With HSE12s, we obtain for ordered Ba0.2Ca0.8Te [C2/m, no. 12] a calculated minimum direct band gap of 2.810 eV.
Calculations on a neutral Sc antisite on the In site (Sc(In)) (site 2 of 2) in In2ScRbCl6 [R3, no. 146] (40-atom cell) with LDA yield a total spin moment ms of the cell of 2 μ_B and a maximum local spin moment of 0.738 μ_B.
With HSE06, we obtain for the (110) surface of NbCuAl [I4mm] (8.1 Å film) a mean density of states in a window of roughly ±0.2 eV centred on EF of 0.383 states/eV per atom.
With PBEsol, we obtain for Ti-site Ta (Ta(Ti)) (site 1 of 2) in Ti2ZrHfSi8 [Pm, no. 6] (1 in 4) a mean density of states in a window of roughly ±0.4 eV centred on EF of 0.327 states/eV per atom.
Calculations on an atomically thin sheet of TeAsCl [P6_3mc, no. 186] (1 layer) with r2SCAN+rVV10 (remark: doubtful: it includes the strain energy of another functional's geometry) yield a heat of formation of -0.30 eV atom⁻¹.
Calculations on the neutral Ga vacancy (V(Ga)) (site 3 of 4) in Ga8Cu4Y [C2/m, no. 12] (26-atom cell) with r2SCAN yield an average displacement of first-nearest-neighbor atoms away from the defect site of -0.127 angstrom and a greatest distance moved by any host atom of 0.355 angstrom.
With GW (G₀W₀@r2SCAN), we obtain for an atomically thin sheet of InLiI4O12 [P-1, no. 2] (1 layer) a calculated minimum direct band gap of 6.095 eV. In the lab, bulk InLiI4O12 (P-1) shows a band gap of 4.27 eV (optical diffuse reflectance).
Calculations on a sheet of Sn3GeS4Se4 [Pm] (2 layers) with PET-OMat-S+D3(BJ) (machine-learned potential) yield a cleavage energy of 0.35 J m-2.
Calculations on Mg4Rh5Ge [P4/mmm] with r2SCAN+D3(BJ)-ATM+SOC yield a mean density of states in a window of roughly ±0.2 eV centred on EF of 0.387 states/eV per atom.
Calculations on Al-site In (In(Al)) in A15 AlV3 (25% In) with r2SCAN yield an a-axis length of 4.828 angstrom, a mean dopant–neighbour distance over the 12 closest atoms of 2.800 angstrom and a volumetric strain based on volume per atom of 2.843 %.
With optB88-vdW, we obtain for ordered Cd0.5Hg0.5S [I-42d, no. 122] (remark: doubtful: it includes the strain energy of another functional's geometry) a heat of formation of -0.49 eV atom⁻¹.
Calculations on the (0001) surface of neptunium(III) bromide (NpBr3) [P6_3/m, no. 176] (8.7 Å film) with PBEsol+SOC yield a γ_surf of 0.20 J m-2.